Simulation summary

With r²SCAN, we obtain for BeHg4Se5 (I-4) (-1% biaxial strain in the (001) plane) a lowest zone-centre optic mode frequency (negative when imaginary) of 23.19 1/cm.

Calculations on weberite-type La3TaO7 (-1% uniaxial strain along [100]) with GGA-PBEsol yield a lowest zone-centre optic mode frequency (negative when imaginary) of -32.19 1/cm, a relative permittivity εr (electronic contribution, averaged over directions) of 4.914 and an isotropically averaged refractive index n(λ → ∞) of 2.217.

With r²SCAN, we obtain for NaCuSe (Cmcm) (at 2 GPa) a mean atomic volume of 20.3 Å³ per atom. In the lab, NaCuSe (P4/nmm) at ambient pressure shows a volume of 19.11 Å³/atom (diffraction).

With r²SCAN, we obtain for Ti4Bi2Sb5As (Amm2) an average bond length from As to its 5 closest atoms of 2.853 Å.

With HSE, we obtain for ScSnIO6 (P312) (-1.2% biaxial strain in the (0001) plane) a calculated band gap Eg of 2.20 eV.

With LC-ωPBE, we obtain for NaPSe2 (R-3m) a calculated direct gap Eg,dir of 5.608 eV.

Calculations on BeAgAuSiS4 (I-4) with WC (remark: doubtful: it includes the strain energy of another functional's geometry) yield a formation energy of -0.50 eV atom⁻¹.

Calculations on ordered Ge0.5Si0.5C (P-6m2) (at 3 GPa) with HSE06+D3(BJ) yield a calculated band gap Eg of 2.02 eV.